Simulation summary

Crystal & Space group & Functional & a [Å] & Unit-cell parameter b [Å] & Cell length c [Å] & Density [g/cm^3] & Mean nearest-neighbor separation [Å] & measured \\
\hline
CrB-type NbB & Cmcm & DFT (r2SCAN) & 3.297 & 8.745 & 3.168 & 7.542 & 2.147 & a = 3.297, b = 8.722, c = 3.165 Å (on the paper's own axes), density 7.5 g/cm³ \\